formula & space group & system & method & remark & result & experiment \\
\hline
r-BN & R3m & -0.75% biaxial strain in the (0001) plane & DD-RSH-CAM & - & calculated Eg 6.50 eV & unstrained BN (3-layer polytype, R3m): optical gap = 5.95 eV (8 K, micro-photoluminescence) \\
SrLaPd6Au4 & Immm & - & PBEsol & without LO-TO splitting & top zone-centre optical mode 240 cm^-1 & - \\